Computed values

crystal  space group  system  functional  result  experimental value
half-Heusler NiMnSb  F-43m  -  PW91  net spin moment 1.3 μ_B/atom  net moment = 1.34 μB/atom (at 5 K, by SQUID magnetometry, on a polycrystal of several large grains)
Pd7Ga3  C2/m  (001)-plane biaxial strain: -3%  r2SCAN  computed band gap E_g 0.0 eV  -
LaYO3  P3m1  -  PBEsol  lowest optical-branch frequency at the BZ center (negative for an imaginary mode) 119.6 cm^-1; mean high-frequency relative permittivity 4.712  -
SiGeO4  Cmmm  -2.25% biaxial strain in the (001) plane, other dimensions held  GLLB-SC  computed band gap E_g 6.1 eV  -
CaFCl  P4/nmm  (001)-plane biaxial strain: -0.75%  PBE  electron band mass 0.71 m0  -
LaSc2BiO6  R3  -  r²SCAN+D3(BJ)-ATM  c13 71.13 GPa; c33 160.2 GPa; c44 68.17 GPa  -
cubic HfO2  -  -  PBE  computed band gap E_g 3.9 eV  HfO2 (amorphous): band gap = 5.7 eV (electron energy loss spectroscopy)
NbN  Fm-3m  on the lattice of HfN  PET-OMAD-S (machine-learned potential)  bulk modulus B_0 223 GPa  NbN (Fm-3m): bulk modulus = 319 GPa (on a polycrystal)